DFT results

Zr2N2O in No. 139 by DFT-PBEsol (remark: doubtful) => harmonic average of the effective mass of holes over crystal directions 0.743 m0
GeSi7 in No. 38, -0.5% [001] uniaxial strain by Tersoff (force field) => strain-induced change in total energy 0.150 meV/atom, uniaxial stress (tension positive) -0.473 GPa
NbTaP2 in No. 44, ε_biax = -2% in the (010) plane by DFT-PBEsol (remark: without LO-TO splitting) => highest Γ-point phonon frequency 412 1/cm
Ga3In5Se8 in No. 156 by r²SCAN+D3(BJ) => harmonic average of the effective mass of holes over crystal directions 0.242 m0
Sn5Ge4C in R3m by DFT-PBEsol (remark: doubtful) => mean density of states in a window of roughly ±0.2 eV centred on EF 0.142 states/eV per atom
D022 Ni3V by MACE-MPA-0 (machine-learned potential) => mean atomic volume 11.3 Å^3/atom; vs measured: volume = 11.31 Å³/atom (diffraction)
AlFe2Mn in No. 139, ε_biax = -1% in the (100) plane by DFT-PBEsol => c 5.534 Å, crystal density 7.449 g/cm^3, average nearest-neighbor distance ⟨dNN⟩ 2.398 Å, smallest first-neighbour distance of manganese 2.398 Å, longest Mn bond length in the first coordination shell 2.425 Å, strain perpendicular to the (100) plane 0.515 %
TaSnSe4 in P-3m1 by PBE+D3(BJ) => crystal density 7.302 g/cm^3, average nearest-neighbor distance ⟨dNN⟩ 2.656 Å, unit-cell parameter a 3.648 Å, c 12.15 Å, average Ta-site bond length (6 nearest neighbors) 2.632 Å
PbCdCu2O4 in No. 99 by rev-vdW-DF2 => formation energy from the elements -0.71 eV atom⁻¹
Al6GaSbAs6 in No. 8 by PET-MAD-S 1.6 (machine-learned potential) => GH 37.76 GPa, VRH-averaged elastic modulus E 94.68 GPa, polycrystalline Poisson's ratio ν (Hill average) 0.254, estimated Vickers hardness (empirical correlation) 5.701 GPa, vL (polycrystal) 5.346 km s⁻¹, polycrystalline transverse sound velocity 3.071 km s⁻¹
GeHfO4 in No. 65 by mBJ => me* 0.41 m0
AlGaP2 in No. 156 by DFT-r2SCAN => mean atomic volume 20.4 Å^3/atom